First-principles data

Compound  Symmetry  Case  experiment  Method  Remark  Calculated energy band gap [eV]
C₈H₁₀N₂  P2₁/c, no. 14  at p = 8 GPa  -  HSE06+D3(BJ)  -  6.8
CuIn₄AlTe₈  P4̄2m, no. 111  -  -  PBEsol  -  0.3
C₂H₇N₃O₂  P1̄, no. 2  -  -  TASK  -  4.5
InGaAs2  R-3m  +1.5% biaxial strain in the (11-20) plane  Ga0.5In0.5As (alloy): band gap 0.8 eV (polycrystal, 100 K, direct, n = 5e16 to 2.5e18 cm-3, photoconductivity)  HSE06  -  0.0
ordered ZnTe₀.₂₅S₀.₂₅Se₀.₅  Pm, no. 6  Pm-ordered, unlike-pair fraction 62%  -  SCAN  -  1.1
ordered HfS₀.₄Se₁.₂Te₀.₄  P3m1, no. 156  (0001) in-plane biaxial strain of +2.4%  -  HSE06+D3(BJ)  -  0.3
Ag₂CdSiS₄  I4̄2m, no. 121  -  Ag2CdSiS4 (Pmn21): band gap 2.56 eV (powder, diffuse reflectance)  LC-ωPBE  -  7.2
InBiSe₂  R3m, no. 160  +0.5% [11̄00] uniaxial strain  -  DSH  doubtful: the k-points may have missed a band edge, or a crossing of bands  0.6
CdAl₂O₄  Imma, no. 74  -  -  HSE06  -  3.9
CaK2Se2  P-3m1  +1.6% biaxial strain in the (10-10) plane  -  RS-DDH  -  3.4
CsKInBi  R3m, no. 160  at p = 0.5 GPa  -  BLYP  -  0.5
CuTi₂Sb₃  P4̄m2, no. 115  shear strain of +5.4% between the [100] and [001] directions  -  PBEsol  -  0.0